GaAs
functional: SCAN
V/N: 23 A^3/atom
measured: volume 22.59 Å³/atom (diffraction)

AuPS4 (I-4)
functional: PBE
V/N: 24 A^3/atom
measured: AuPS4 (P-1): volume 26.50 Å³/atom (diffraction)

SiC3 (P-4m2, No. 115)
functional: PET-OMAD-S (machine-learned potential)
V/N: 8 A^3/atom

Ti3NbCN3 (Cm, No. 8)
functional: MACE-MPA-0 (machine-learned potential)
V/N: 10 A^3/atom

Ge2Sb2S5 (P-3m1, No. 164)
functional: r²SCAN+rVV10
V/N: 22 A^3/atom

GeSi4 (Cm, No. 8)
functional: PBE
V/N: 21 A^3/atom

In5GaAs2P4 (P1, No. 1)
functional: r²SCAN+rVV10
V/N: 25 A^3/atom

corundum-type In2O3 (R-3c)
functional: PBE+D3
V/N: 13 A^3/atom
measured: volume 12.61 Å³/atom (diffraction)

SnGeO4 (I41md)
functional: rigid-ion Morse (force field)
V/N: 11 A^3/atom

Be3MnCoZn3 (P-4m2, No. 115)
functional: SevenNet-l3i5 (machine-learned potential)
V/N: 11 A^3/atom

HfSnO4 (P2_12_12, No. 18)
functional: r2SCAN
V/N: 12 A^3/atom

hexagonal CdTe
functional: optB88-vdW
V/N: 36 A^3/atom
measured: CdTe (F-43m): volume 34.01 Å³/atom (diffraction)

EuFe2As2 (I4/mmm, No. 139)
functional: PET-OMat-S (machine-learned potential)
V/N: 17 A^3/atom
measured: volume 18.50 Å³/atom (diffraction)

Hg2ZnTe3 (Imm2, No. 44)
functional: PBE+D3
V/N: 33 A^3/atom

In8SbPAs6 (Cm)
functional: r2SCAN
V/N: 29 A^3/atom

Ag
functional: WC
V/N: 17 A^3/atom
measured: volume 17.05 Å³/atom (293 K, diffraction)

Mg4ZnO5 (R-3m, No. 166)
functional: MACE-MPA-0 (machine-learned potential)
V/N: 10 A^3/atom

V2WO8 (P2, No. 3)
functional: PET-OMat-S (machine-learned potential)
V/N: 13 A^3/atom

NbS2 (P4_2/mnm, No. 136)
functional: PBEsol
V/N: 20 A^3/atom

NiZnS4 (P2_1/c, No. 14)
functional: r2SCAN
V/N: 16 A^3/atom

MgCdS2 (P3m1, No. 156)
functional: PET-MAD-S 1.6 (machine-learned potential)
V/N: 24 A^3/atom

Cu
functional: rSCAN
V/N: 11 A^3/atom
measured: volume 11.79 Å³/atom (293 K, diffraction)

Sr2ZrPbO6 (Fm-3m, No. 225)
functional: PBE
V/N: 15 A^3/atom

LiNbO3-type ZnTiO3
functional: rigid-ion Morse (force field)
V/N: 10 A^3/atom